## ZrGe in Fm-3m
MS-B86bl results
mean density of states in a window of roughly ±0.2 eV centred on E$_F$: 0.242 states/eV per atom
⟨v$_F$⟩: 4.721 10⁵ m/s

## ordered In$_{0.5}$Ga$_{0.5}$SbP$_2$ in Amm2
r2SCAN results
mean density of states in a window of roughly ±0.4 eV centred on E$_F$: 0.252 states/eV per atom
highest Γ-point phonon frequency of the simulation cell: 288.5 cm-1

## Zr$_3$GeO$_8$ in I-42m, +2.25% shear deformation between [001] and [110]
MS0 results
theoretical electronic band gap: 4.67 eV

## alpha-magnesium sulfate
r2SCAN results
theoretical density: 2.875 g cm⁻³
mean NN distance: 1.563 angstrom
cell length a: 6.420 angstrom
b-axis lattice constant: 7.089 angstrom
c: 6.109 angstrom
average distance from the Mg site to its 8 nearest neighbors: 2.326 angstrom
experimental value: density 2.93 g/cm³, a = 5.169, b = 7.868, c = 6.467 Å (4.2 K, neutron powder diffraction, on the paper's own axes)

## Cu$_2$Ni$_4$FeMnN$_2$ in I4/mmm
r2SCAN+rVV10 results
remark: not the ground state
mean density of states in a window of roughly ±0.4 eV centred on E$_F$: 0.647 states/eV per atom
DOS spin polarization near E$_F$: -31.38 %
largest on-site spin moment: 3.270 μ_B
mixing enthalpy with respect to P4/mmm MnNi$_2$CuN and P4/mmm FeNi$_2$CuN: -2.262 meV per atom

## Fe7Al2 in P-3m1, at 3 GPa
CHGNet 0.3.0 (machine-learned potential) results
remark: without LO-TO splitting
highest-frequency Γ mode without LO–TO splitting: 301 cm-1

## IrPdIn in C2/m
PBEsol results
incompressibility: 199 GPa

## InAu2Sb in Pm, -1.5% uniaxial strain along [010]
r2SCAN results
volume: 22.1 A^3/atom